Calculated properties

We ran DFT (r2SCAN) on NaAl3 (#194) and found that its volume per atom is 20.1 Å³ per atom.

When rocksalt tantalum carbide (#225) is calculated with DFT (r2SCAN), the volume per atom is 11.1 Å³ per atom. In experiments on it, the volume is 11.04 Å³/atom (diffraction).